compound, space group, system, expt., theory, refractive index at λ = 589 nm from the Bethe–Salpeter equation
SrSnO3, Cmcm, -0.8% uniaxial strain along [100], -, HSE06+BSE, 2.043
rhombohedral LiGeNO, "R3m, rhombohedral", -, -, HSE06+BSE, 2.084
tetragonal magnesium oxide, "P42/mnm, tetragonal", -, MgO (Fm-3m): refractive index = 1.74 (at 589 nm), HSE06+BSE, 1.816
Li2Ga2S3Se, C2, -, -, HSE06+BSE, 2.520
orthorhombic ordered SrMgSe0.5S1.5, "Pmm2, orthorhombic", -, -, HSE06+BSE, 2.458
double perovskite La2MgGeO6, -, under 10 GPa, -, G0W0+BSE, 2.077
LiMgInO3, Imm2, -, -, HSE06+BSE, 2.045
trigonal GaGeO3, "P-31m, trigonal", -2.4% strain applied along the [11-20] axis, -, HSE06+BSE, 1.962
orthorhombic Ge2N2O, "Cmc21, orthorhombic", "+3% [010] uniaxial strain, lateral dimensions fixed", "Ge2N2O (phase not stated): refractive index = 1.8 (film, GeO2 layer nitrided by long ammonia anneal)", HSE06+BSE, 2.083
tetragonal AlMg2NaS4, "I-42m, tetragonal", -, -, HSE06+BSE, 2.246
tetragonal Al2GaN3, "P4/nmm, tetragonal", -, "Al2GaN3 (alloy, P63mc): refractive index = 2.174 (film, in the basal plane, prism coupling at 632.8 nm)", HSE06+BSE, 2.349
tetragonal AlAgSiSe4, "I-4, tetragonal", -2% strain applied along the [001] axis, -, HSE06+BSE, 2.833
FrK3Br4, Cmmm, on the lattice of FrK3Cl4, -, HSE06+BSE, 1.849
orthorhombic ordered Sc0.25Al0.75N, "Amm2, orthorhombic", biaxially strained by -1% in the (010) plane, -, G0W0+BSE, 2.336
rhombohedral gallium oxide, "R-3, rhombohedral", under 6 GPa, Ga2O3 (C2/m) at ambient pressure: refractive index = 1.93, HSE06+BSE, 1.998
rhombohedral SnLa2MgO6, "R-3, rhombohedral", -, -, HSE06+BSE, 2.108